DFT results

When unstrained BaSbO3 (breathing-distorted cubic perovskite, Fm-3m) is measured, the smallest direct gap is 2.54 eV (powder, 300 K, diffuse reflectance spectroscopy). At the PBEsol+D3 level, BaSbO3 (space group C2/m) (+2.25% uniaxial strain along [001]) shows a calculated band gap Eg of 0.7 eV. At the HSE06 level, Hf3TaSiGe (space group Ama2) (remark: doubtful: it includes the strain energy of another functional's geometry) shows an energy relative to the C2 ordering of -1.267 meV/atom. According to PET-OMAD-S (machine-learned potential), Ag2SnSSe2 (space group Cmc21) has an E_form of -0.2 eV atom⁻¹. According to PBEsol, SrBa3Au4 (space group P3m1) has a min. optical phonon freq. at Γ (imag. as negative) of 11.78 cm⁻¹. At the HSE06 level, tantalum phosphide (TaP) (space group Fm-3m) shows a DOS near EF (about ±0.2 eV) of 0.605 states/eV per atom and a mean carrier speed at the Fermi energy of 7.733 10⁵ m/s. According to HSE06+D3(BJ), ZrTi2SnS8 (space group P2) (on the lattice of ZrTi2SnSe8) has a calculated Eg^dir of 1.143 eV. At the r2SCAN+rVV10 level, W2MoVTe8 (space group P3m1) (-1.5% biaxial strain in the (0001) plane) shows a largest atomic spin magnetic moment of 1.172 μB, a strain energy of 5.725 meV/atom and an average in-plane stress (tensile positive) of -2.377 GPa. At the r²SCAN level, C14H24Si2 (space group C2/m) (remark: doubtful) shows a harmonic mean of the directional hole effective masses of 3.004 mₑ. At the PET-OMat-S (machine-learned potential) level, Nb3VSi2Sn2 (space group P-6m2) shows an E_form of -0.2 eV atom⁻¹. At the r2SCAN+D3(BJ) level, RbCl2 (space group I4/mmm) (+1.5% biaxial strain in the (110) plane) shows a harmonic mean of the directional hole effective masses of 1.192 mₑ, a strain energy of 1.327 meV/atom and an average in-plane stress (tensile positive) of 0.400 GPa. At the SevenNet-l3i5 (machine-learned potential) level, La2ScGaO6 (space group C2/m) shows a min. optical phonon freq. at Γ (imag. as negative) of 82.63 cm⁻¹. At the PBEsol level, Sn3GeO8 (space group Immm) (-0.8% biaxial strain in the (001) plane) shows an absorption edge at α = 10 μm⁻¹ of 3.456 eV, a reflectivity at 589 nm of 15.30 %, a refractive index at a wavelength of 589 nm of 2.276, an imaginary part of the refractive index at 589 nm of 0.126, a refractive index at a wavelength of 193 nm of 2.389 and an imaginary part of the refractive index at 193 nm of 0.714. According to r²SCAN, zinc titanium nitride (ZnTiN2) (space group P3m1) has an E_form of -1.0 eV atom⁻¹. According to HSE06, PbCd2Se3 (space group P3m1) has an E_form of -0.6 eV atom⁻¹. At the HSE06 level, Fr3RbAu4 (space group Pmmm) shows an E_form of -0.2 eV atom⁻¹. At the PBEsol level, PbMn2Cl6 (space group P-31m) shows a min. optical phonon freq. at Γ (imag. as negative) of 47.17 cm⁻¹. At the MS2 level, MoCu2 (space group I4/mmm) shows an E_form of 0.2 eV atom⁻¹. According to SevenNet-0 (machine-learned potential), SrAg2S2 (space group I41/amd) has an elastic stiffness coefficient c44 of 12.00 GPa, a νH of 0.333, a polycrystalline longitudinal sound velocity of 3.315 km s⁻¹, a polycrystalline transverse sound velocity of 1.661 km s⁻¹ and a Debye temperature from elastic constants of 190.6 K. According to r²SCAN, In5GaN3As3 (space group P3m1) has a lattice parameter a of 3.545 Å, a unit cell dimension c of 18.76 Å, a calculated density of 7.405 g/cm^3, an average nearest-neighbour interatomic distance of 2.504 Å, a minimum distance from N to its nearest neighbors of 2.363 Å and a longest N bond length in the first coordination shell of 2.444 Å. According to SCAN+rVV10, CuAl3As2S2 (space group P-4m2) has an E_form of -0.8 eV atom⁻¹. Measurements on Nb2O5 (phase not stated) find a band gap of 3.4 eV (n-type). At the QSGW level, niobium pentoxide (Nb2O5) (space group P-1) shows a calculated band gap Eg of 5.2 eV. According to LDA, GaAlSb2 (space group P-4m2) (P-4m2 order with 67% unlike pairs) (remark: doubtful: it includes the strain energy of another functional's geometry) has a relative energy taking the P-4m2 atomic ordering with 22% unlike-species pairs as zero of 2.569 meV/atom. At the HSE06 level, GaAl3P2Sb2 (space group Cm) (+1% biaxial strain in the (001) plane) shows a calculated band gap Eg of 0.9 eV. At the EV93 level, magnesium metastannate (MgSnO3) (space group Cmcm) (remark: doubtful) shows a harmonic mean of the directional hole effective masses of 2.240 mₑ. At the LDA level, Zn3Hg2S4Se (space group I-4m2) shows an electron band mass of 0.09 mₑ. According to r²SCAN, Ta2TiWN2 (space group P21/m) has a calculated band gap Eg of 0.0 eV. Measurements on C8H7Cl4N2O2 (P21/m) at ambient pressure find a volume of 11.99 Å³/atom (100 K, diffraction). At the r2SCAN+rVV10 level, C8H7Cl4N2O2 (space group P21/m) (at 4.5 GPa) shows an average volume per atom of 10 Å3/atom. At the PBEsol level, VCu3 (space group Pm-3m) shows a min. optical phonon freq. at Γ (imag. as negative) of 166.8 cm⁻¹. At the HSE06 level, Ge3Si7 (space group Cm) (on the lattice of Sn3Si7) shows a calculated Eg^dir of 1.574 eV. At the PBEsol level, Ta4ReSe10 (space group Cm) shows a DOS near EF (about ±0.4 eV) of 0.433 states/eV per atom. According to HSE06, SnB2TiO6 (space group R-3) has a calculated Eg^dir of 3.208 eV. At the PET-OMAD-S (machine-learned potential) level, Mo6SnPb (space group Pm-3) shows an E_form of 0.2 eV atom⁻¹.